First-principles data

brownmillerite Sr<sub>2</sub>ScGaO<sub>5</sub> by hybrid DFT (HSE06) -> calculated band gap 4.5 eV
Tl<sub>2</sub>ThTe<sub>3</sub> [C2/m] by G0W0 with spin-orbit coupling -> calculated band gap 2.1 eV
CuTaO<sub>3</sub> [C2/m] by r2SCAN0 -> calculated band gap 3.9 eV [measured: CuTaO3 (R-3c): band gap 2.23 eV (powder, diffuse reflectance)]
Ca<sub>7</sub>HgHf<sub>12</sub>O<sub>32</sub> [Cm] by DFT (r2SCAN) -> calculated band gap 3.6 eV